First-principles data

Compound & Symmetry & System & Theory & Remark & Atomic volume [A^3/atom] & expt. \\
\hline
Hf$_5$Fe$_4$Au & No. 123 & - & SG4 & - & 15.7 & - \\
Ga$_3$AlAs$_4$ & No. 156 & - & GGA-PBEsol & - & 22.8 & - \\
RuCu$_3$Al$_3$ & No. 160 & - & HSE & - & 13.7 & - \\
Au$_3$BiSe$_4$ & No. 121 & - & PET-OMat-S (machine-learned potential) & - & 28.7 & - \\
Pd$_2$CoNiGe$_2$ & No. 115 & - & GGA-PBEsol & - & 13.2 & - \\
Sn$_3$S$_4$SeTe & No. 156 & - & r2SCAN+D3(BJ) & - & 25.0 & - \\
NbSiC$_2$ & No. 156 & - & r²SCAN & - & 12.3 & - \\
NaCdSi & No. 129 & - & GGA-PBEsol & - & 22.4 & - \\
C$_{12}$H$_{12}$N$_2$Te$_2$ & No. 2 & +3% axial strain in the [001] direction & r2SCAN+rVV10 & - & 11.3 & unstrained C12H12N2Te2 (P-1): volume 11.63 Å³/atom (93 K, diffraction) \\
Mg$_2$Pt$_9$Au & No. 123 & - & r²SCAN & - & 15.4 & - \\
Ba$_3$Sc$_2$HfO$_9$ & No. 164 & biaxial ε$_∥$ = -1%, (0001) plane & SevenNet-0 (machine-learned potential) & - & 14.8 & - \\
KNaMgCdBi$_2$ & No. 25 & - & GGA-PBEsol & - & 30.9 & - \\
Cd$_6$Zn$_4$Se$_2$TeS$_7$ & No. 6 & - & PET-OMat-S (machine-learned potential) & - & 25.3 & - \\
CaSc2Pt3 & P4/mmm & +3% uniaxial strain along [001] & GGA-PBEsol & - & 18.6 & - \\
Ta4Te7S & Pm & +4.5% biaxial strain in the (001) plane & rev-vdW-DF2 & doubtful: this method may have relaxed the cell to another structure than the given one & 27.1 & - \\
In$_2$Al$_3$P$_5$ & No. 160 & biaxial ε$_∥$ = +2%, (0001) plane & GFN1-xTB (tight binding) & - & 24.1 & - \\